DFT results

DFT-PBE run on orthorhombic LuIrSi [Pnma, No. 62] finished: mass per unit volume = 12.67 g/cm³, decomposition energy (negative if stable) = -78 meV per atom, energy of cohesion = 6.43 eV/atom, D(EF) = 0.32 per eV per atom
r²SCAN+rVV10 run on monoclinic Cs2AuTaS4 [C2, No. 5] finished: total magnetic moment per atom = 0.00 μB per atom
r²SCAN+D4 run on tetragonal AgBiOS [P4/nmm, No. 129] finished: total magnetic moment per atom = 0.00 μB per atom
r²SCAN0 run on orthorhombic RbLi4F5 [Cmmm, No. 65] finished: calculated Eg (direct) = 10.98 eV, mass per unit volume = 3.20 g/cm³, decomposition energy (negative if stable) = 41 meV per atom
r²SCAN+rVV10 run on monoclinic ZnSi(OH)6 [P21, No. 4] finished: total magnetic moment per atom = 0.00 μB per atom
r²SCAN+rVV10 run on RbPaS3 [Pm-3m] finished: Debye average elastic wave velocity (vm) = 2.88 km/s, longitudinal sound velocity along the fastest direction = 5.81 km/s, min. single-crystal sound speed (all directions) = 2.08 km/s, longitudinal acoustic impedance of the polycrystalline aggregate = 23.4 MRayl, minimum lattice thermal conductivity at 300 K (Cahill model) = 0.57 W/mK
DFT-HSE06 run on cubic K2LiGaF6 [Fm-3m, No. 225] finished: total magnetic moment per atom = 0.00 μB per atom
r²SCAN+rVV10 run on Cs2HgPb [I-42m] finished: volume = 51.3 A^3/atom
rev-vdW-DF2 run on cubic potassium hexabromostannate [Fm-3m, No. 225] finished: volume = 32.5 A^3/atom
r²SCAN+U run on monoclinic LiCrCl3 [Cc, No. 9] finished: formation energy = -1.60 eV/atom
DFT-HSE06 run on CsHgCl3 [Pmm2] finished: volume = 33.5 A^3/atom [lab value: CsHgCl3 (P21/c): volume 31.11 Å³/atom (diffraction)]
DFT-PBE run on rhombohedral K6AsI3 [R-3, No. 148] finished: calculated energy gap = 0.53 eV